| crystal | space group | theory | remark | magnetic moment [μ_B/atom] | observed |
|---|---|---|---|---|---|
| Ti₃BC | R-3m | r2SCAN meta-GGA | - | 0.00 | - |
| Cu₂TcI₆ | R-3 | r²SCAN+rVV10 | - | 0.00 | - |
| Ni2PdCl6 | P21/m | GGA-PBE | - | 0.67 | - |
| La3NbSb5 | P63/mcm | GGA-PBE | - | 0.00 | - |
| Sr₂BiVO₆ | Cmc2₁ | r2SCAN meta-GGA | - | 0.00 | - |
| Li₂Ca₂Te₃ | R-3m | GGA-PBE | - | 0.00 | - |
| GdNiGa4 | Cmcm | r²SCAN+rVV10 | - | 0.00 | - |
| TiTeI | P6₃mc | r²SCAN+rVV10 | the magnetic order is undecided | 0.33 | - |
| palladium trichloride (PdCl₃) | C2 | r²SCAN+rVV10 | - | 0.00 | - |
| K3Mo2O2Cl8 | Fmmm | r²SCAN+U+rVV10 | the magnetic order is undecided | 0.00 | - |
| Mn₃SeS₂ | Imm2 | r2SCAN meta-GGA | - | 0.00 | - |
| Tl₂Ag₂SnS₄ | Ibam | r2SCAN meta-GGA | - | 0.00 | - |
| USeS | Immm | r2SCAN meta-GGA | - | 0.88 | USeS (Pnma): net moment 0.363 μB/atom (at 2 K, by SQUID magnetometry, on a single crystal) |
| NaMn₃Te₄ | R-3m | r2SCAN meta-GGA | the magnetic order is undecided | 0.00 | - |
| Rh₂BiSb | Pmn2₁ | r2SCAN meta-GGA | - | 0.00 | - |
| half-Heusler LiCdSb | - | r2SCAN meta-GGA | - | 0.00 | - |
| Rb₂MnBr₄ | I4/mmm | r²SCAN+rVV10 | - | 0.00 | - |
| RbCuMoS₄ | I-4 | r2SCAN meta-GGA | - | 0.00 | - |
| silver indium sulfide (AgInS₂) | I-4m2 | GGA-PBE | - | 0.00 | - |
| KAgFe₂Te₄ | P2 | r²SCAN+rVV10 | - | 0.00 | - |
| NdBi₂AuO₄ | P4/mmm | r2SCAN meta-GGA | 4f moments left out | 0.00 | - |
| ordered CsGa₀.₅Al₀.₅H₃ | C2/m | r2SCAN meta-GGA | - | 0.00 | - |
| ScMn₂Ga | Pmmn | r2SCAN meta-GGA | - | 0.00 | - |
| TlTaO₄ | I4₁md | r²SCAN+rVV10 | - | 0.00 | - |